Q: What does rVV10 give for Xe (space group P6_3/mmc) (at p = 4.5 GPa)?
A: The volume per atom is 40.5 Å3/atom.

Q: What does DFT-r2SCAN give for Fe2Ni5Pd5 (space group Pmm2) (67% unlike-species pairs, Pmm2 ordering)?
A: The density ρ is 10.16 g/cc, the mean distance to the closest neighbouring atom is 2.578 Å, the unit cell dimension a is 3.689 Å, the lattice constant b is 3.708 Å and the c-axis lattice parameter is 11.20 Å.

Q: What does MACE-MPA-0 (machine-learned potential) give for ordered Cd0.5Hg0.5S (space group Pmc2_1)?
A: The volume per atom is 26.7 Å3/atom.

Q: What does DD-r2SCANH give for SrCaZn2Cl8 (space group I-4)?
A: The computed lowest direct bandgap is 7.526 eV and the median of the energy distribution of optical transitions is 12.58 eV.

Q: What does PBEsol+D3(BJ) give for C8H24Cl2AuN4O8 (space group P-1) (remark: doubtful: it includes the strain energy of another functional's geometry)?
A: The formation enthalpy is -0.23 eV atom⁻¹.

Q: What does DFT-HSE06 give for ordered Hf0.75Ti0.25Te2 (space group C2/m)?
A: The computed energy gap is 0.00 eV.

Task: estimate the MACE-MPA-0 (machine-learned potential) result for Mn6Bi2P (space group P-62m).
Answer: volume per atom 15.8 Å3/atom

Q: What does PET-OMat-S (machine-learned potential) give for Mo3Ga2 (space group P4/mbm)?
A: The C11 is 184.0 GPa, the C12 is 274.5 GPa, the C13 is 147.0 GPa, the C33 is 278.9 GPa and the C44 is 120.7 GPa.

Task: estimate the PET-OMat-S (machine-learned potential) result for InBN2 (space group P-3m1) (remark: without LO-TO splitting).
Answer: top zone-centre optical mode 1610 cm-1

Q: What does DFT-PBEsol give for Sr2LuRuO6 (space group P4/mmm) (remark: not the ground state)?
A: The volume per atom is 13.5 Å3/atom.
When Sr2LuRuO6 (P21/c) is measured, the volume is 13.36 Å³/atom (diffraction).

Task: estimate the DFT-HSE06 result for BaSiP2O8 (space group C2/m) ((001)-plane biaxial strain: -1.6%).
Answer: longest center-to-vertex distance in the Ba coordination polyhedron 2.940 Å and lattice strain perpendicular to the (001) planes 0.783 %

Task: estimate the rMS-RPBEl result for MnFe5Al6 (space group P4/mmm) (+2.25% shear deformation between [110] and [001]).
Answer: net magnetic moment μ 0.43 μB per atom